Computed values

| Crystal | Space group | Case | Method | Remark | Result | experimental value |
|---|---|---|---|---|---|---|
| GeBi2S2Te2 | R3m | - | PBE | - | reciprocal of the direction-averaged inverse hole effective mass 0.576 m_e | - |
| NbWMo | #156 | neutral antisite W on the Nb sublattice, 27-atom cell, from the pure elements | PBEsol | - | ΔE_f 0.15 eV | - |
| TaWAl10 | #149 | neutral antisite Ta on the Al sublattice (site 2 of 5), 36-atom cell | r2SCAN | - | mean radial displacement of the defect's first coordination shell (positive outward) 0.025 Å; largest host-atom relaxation distance 0.048 Å | - |
| NbMo | Pm-3m | - | PBEsol | - | calculated band-gap energy 0.00 eV | - |
| PdNiGe | #31 | neutral antisite Ge on the Pd sublattice (site 1 of 2), 24-atom cell | PBEsol | - | mean radial displacement of the defect's first coordination shell (positive outward) 0.004 Å; largest host-atom relaxation distance 0.208 Å | - |
| ordered Hf0.5Zr0.25Ti0.25O2 | #6 | neutral O vacancy defect (site 2 of 8), 24-atom cell, from the pure elements | PBE | doubtful | ΔE_f 6.48 eV | - |
| niobium carbide | - | (001)-cut slab, about 9 Å thick, with Hf for the outermost Nb | PW91 | - | E_vac − E_F 3.54 eV | - |
| ZnCd3Se4 | P-43m | - | PET-OMat-S (machine-learned potential) | - | largest normal-mode wavenumber at the simulation cell's Brillouin-zone center 178.5 cm^-1 | - |
| ordered Zr0.5Ti0.5O2 | #26 | - | B3LYP | - | calculated width of the largest electronic gap close to E_F 4.613 eV; calculated highest occupied to lowest unoccupied eigenvalue gap 4.613 eV | Zr0.5Ti0.5O2 (alloy, Pbcn): band gap 3.65 eV (diffuse reflectance at room temperature) |
| Bi4SeS4Te | Cm | - | PBE+D3(BJ) | - | atomic volume 27.3 Å³/atom | - |
| low cristobalite (silica) | - | (001)-oriented surface, 7.0 Å film | LDA | - | E_vac − E_CBM 4.86 eV | SiO2 (amorphous): electron affinity 0.9 eV (300 K, approximate) |
| B1 lead sulfide(001) slab | - | 15.0 Å film | SCAN | - | calculated band-gap energy 1.08 eV | bulk PbS (Fm-3m): band gap 0.41 eV (powder, diffuse reflectance) |